Computed values

formula & symmetry & case & theory & remark & result & experimental value \\
\hline
Si2TiW & P-6m2, #187 & (010) slab, 7.4 Å film & BLYP & - & density of states within about 0.2 eV of the Fermi level 0.838 states/eV per atom & - \\
FeB-type SiZr & - & (010) slab, 7.6 Å film & DFT-PBE & - & density of states within about 0.2 eV of the Fermi level 0.475 states/eV per atom & - \\
ordered ZnS0.75Te0.25 & P3m1, #156 & - & DFT-PBEsol & - & shear modulus (Hill average) 30.67 GPa; Young's modulus (Hill average) 80.02 GPa; elastic constant C11 111.9 GPa; elastic constant C12 50.01 GPa; elastic constant C13 39.63 GPa & - \\
B2 MnV & - & (110) slab, 12.1 Å film & DFT-PBE & doubtful & density of states within about 0.2 eV of the Fermi level 0.801 states/eV per atom & - \\
AlInN5Sc3 & Cmcm, #63 & - & DFT-r2SCAN & - & mean distance from Al to its 6 nearest neighbours 2.174 Å & - \\
GeMg2N4Si & P2_1, #4 & sulfur at the nitrogen position (site 4 of 4), 1 in 16 & MACE-MPA-0 (machine-learned potential) & - & substitution energy 1.64 eV & - \\
wurtzite TeZn & - & (10-10) slab, 11.1 Å film & PBE0@PBE & - & electron affinity 2.74 eV & TeZn (F-43m): electron affinity = 3.53 eV \\
LiNaO6Ta2 & R3, #146 & - & HSE06@PBE & - & calculated band gap 6.49 eV & - \\
AuLa2Pt & Amm2, #38 & - & PET-OMat-S (machine-learned potential) & - & bulk modulus 75 GPa & - \\
MoV3O8 & Cm & - & DFT-HSE06 & - & magnetic moment 0.42 μB/atom & - \\
Bi3SbSe2Te4 & Cm, #8 & - & PET-MAD-S 1.6 (machine-learned potential) & - & bulk modulus 21 GPa & - \\
LaY & P3m1, #156 & (11-20) slab, 3.7 Å film & DFT-r2SCAN & doubtful: this method may have relaxed the cell to another structure than the given one & surface energy 0.99 J/m2 & - \\
γ-GaSe & R3m, #160 & two-dimensional (2D) nanosheet, 2 layers & HSE06@PBE & - & calculated smallest direct gap 2.279 eV & GaSe (R3m): band gap = 3.0 eV (film, doped, 2 layers, 77 K, Scanning tunnelling spectroscopy) \\
Al4PAs2Sb & R3m & (11-20) surface, 10.2 Å film & AM05 & doubtful: it includes the strain energy of another functional's geometry & surface energy 0.68 J/m2 & - \\
TiS2 & P63/mmc & sheet, 3 layers & DFT-r2SCAN & - & ionization potential 6.54 eV & - \\
AsGaInSb & R3m, #160 & (11-20) slab, 4.4 Å film & WC & - & ionization potential 4.97 eV & - \\
Al4MoTi & C2/m, #12 & (001) slab, 6.0 Å film & EAM (force field) & - & surface energy 1.46 J/m2 & - \\
MoSe2Te2W & P3m1, #156 & neutral selenium on the molybdenum site, 24-atom cell, from the pure elements & DFT (LDA) & doubtful: it includes the strain energy of another functional's geometry & formation energy 3.76 eV & - \\
ordered Ba0.5Sr1.5S3 & Imm2, #44 & - & DFT-PBEsol & doubtful & electron effective mass 0.58 m_e & - \\
NiSi2 & Fm-3m, #225 & - & DFT-PBE & - & formation energy -0.35 eV/atom & formation enthalpy = -94.2 kJ/mol (298 K) \\
zinc-blende InP & F-43m & neutral P vacancy, 32-atom cell & PBE0 & - & calculated gap between filled and empty levels 0.000 eV & - \\
N2SnZn & R3m, #160 & neutral tin vacancy, 28-atom cell, from the pure elements & DFT-PBEsol & - & formation energy 5.57 eV & - \\
Al3CoRhRu & Amm2, #38 & (010) slab, 10.3 Å film & DFT (LDA) & - & work function 5.01 eV & - \\
AlBN2 & - & thin film exposing the (11-20) face, about 7 Å thick, with As for the outermost N & HSE06@PBE & - & ionization potential 5.92 eV & - \\